Simulation summary

[DFT-r2SCAN] calcite-type vanadium(III) borate, spins ferromagnetic: net magnetic moment μ = 0.40 Bohr magnetons per atom; vs experimental value: VBO3 (R-3c): net moment = 0.362 μB/atom (from static magnetisation)
[DFT-HSE06] TiSi₂O₆ in C2, -1% biaxial strain in the (001) plane: computed E_g (direct) = 6.059 eV